Calculated properties

Formula & Symmetry & System & Method & Remark & Volume per atom [Å^3/atom] & experimental value \\
\hline
PbCO$_{3}$ & R32 & - & DFT-PBEsol & - & 14.7 & PbCO3 (Pnma): volume 13.54 Å³/atom (diffraction) \\
Pb2ZnGe2O7 & P-421m & at 6 GPa & DFT (r2SCAN) & - & 14.3 & - \\
ordered In$_{0.5}$Ga$_{0.5}$As & Imma & - & PET-OMat-S (machine-learned potential) & - & 21.7 & - \\
stannite ZnAg$_{2}$SiSe$_{4}$ & I$\bar{4}$2m & biaxial ε$_{∥}$ = -0.5%, (001) plane & SevenNet-l3i5 (machine-learned potential) & - & 24.9 & - \\
ordered Mg$_{0.25}$Hg$_{0.75}$S$_{0.5}$Se$_{0.5}$ & R3m & biaxial ε$_{∥}$ = -1%, (0001) plane & DFT (r2SCAN) & - & 26.7 & - \\
Fe$_{2}$Cr$_{3}$O$_{12}$ (iron chromium oxide) & P2$_{1}$/c & - & DFT (r2SCAN) & not the ground state & 14.3 & - \\
In4Al2P3Sb2As & R3 & - & PET-OMat-S+D3(BJ) (machine-learned potential) & - & 26.8 & - \\
ZrMoSi (zirconium molybdenum silicide) & I4/mmm & - & PET-OMat-S (machine-learned potential) & - & 17.2 & - \\
ZrV$_{3}$S$_{3}$Se$_{5}$ & Cm & - & r2SCAN+D3(BJ) & - & 20.5 & - \\
GeS$_{2}$ & P4$_{2}$/nmc & external pressure of 4 GPa & r2SCAN+D3(BJ) & - & 20.1 & GeS2 (I-42d) at ambient pressure: volume 22.88 Å³/atom (diffraction) \\
ordered In$_{2.5}$Ga$_{0.5}$AlNP$_{3}$ & Cm & - & DFT-PBEsol & - & 20.8 & - \\
C11H8BrN3O & P-1 & at 1 GPa & rVV10 & - & 9.8 & C11H8BrN3O (P-1) at ambient pressure: volume 10.68 Å³/atom (120 K, diffraction) \\
ordered Mg$_{0.5}$Zn$_{0.5}$S$_{0.25}$Se$_{0.75}$ & R3m & - & DFT (r2SCAN) & - & 23.5 & - \\
Co-Ni-Pt compound CoNiPt$_{2}$ & P$\bar{6}$m2 & - & EAM (force field) & - & 12.6 & - \\
NiAl3 & Pmmm & -1.6% biaxial strain in the (010) plane & DFT-PBEsol & - & 13.6 & - \\
Cl & P21/c & - & HSE06+D3 & doubtful: it relaxed to a cell whose proportions differ from the given one's by over 8% & 32.6 & Cl (Cmce): volume 28.35 Å³/atom (100 K, diffraction) \\
Hg$_{3}$BeS$_{2}$Se$_{2}$ & R3m & - & DFT (r2SCAN) & - & 24.6 & - \\
Sc-Mn-Pd compound Sc$_{5}$MnPd$_{4}$ & P4/mmm & ferromagnetically ordered & DFT-PBEsol & - & 17.0 & - \\
Pt8Zr & I4/mmm & - & SevenNet-l3i5 (machine-learned potential) & - & 16.2 & - \\
ordered Cd$_{0.25}$Hg$_{0.5}$Zn$_{0.25}$Te & P$\bar{4}$m2 & - & r2SCAN+rVV10+SOC & - & 32.8 & - \\
RbK3Ga4H4 & Pm & - & DFT-PBEsol & - & 21.8 & - \\
CH6BF4N3 & R3m & at 3 GPa & r2SCAN+D3(BJ) & - & 7.8 & CH6BF4N3 (R3m) at ambient pressure: volume 9.73 Å³/atom (diffraction) \\
Pb2STe & P2/m & - & DFT (r2SCAN) & - & 31.1 & - \\
La-Ir-Pb compound LaIrPb$_{2}$ & Cmcm & - & rev-vdW-DF2 & - & 27.8 & - \\
thortveitite-type In2Ge2O7 & C2/m & -2.4% biaxial strain in the (100) plane & hybrid DFT (HSE06) & - & 12.7 & unstrained In2Ge2O7 (C2/m): volume 12.54 Å³/atom (diffraction) \\
GaVO4 & I41/amd & - & DFT-PBEsol & - & 11.5 & - \\
Mn2Ni3 & R-3m & -1.2% biaxial strain in the (10-10) plane & PET-OMat-S (machine-learned potential) & - & 10.6 & - \\
RuCo$_{3}$Si$_{8}$ (ruthenium cobalt silicide) & Cmmm & - & DFT-PBEsol & - & 13.1 & - \\
PbAs (lead arsenide) & P6$_{3}$/mmc & - & rev-vdW-DF2 & - & 27.1 & - \\
AuSbTe & C2/c & - & PET-OMAD-S (machine-learned potential) & doubtful: it relaxed to a cell whose proportions differ from the given one's by over 8% & 25.7 & - \\
ordered Mg$_{0.25}$Zn$_{0.75}$S & P$\bar{4}$3m & - & hybrid DFT (HSE06) & - & 20.6 & - \\
Pb$_{2}$Te$_{5}$ (lead telluride) & C2/m & - & DFT (r2SCAN) & - & 38.3 & - \\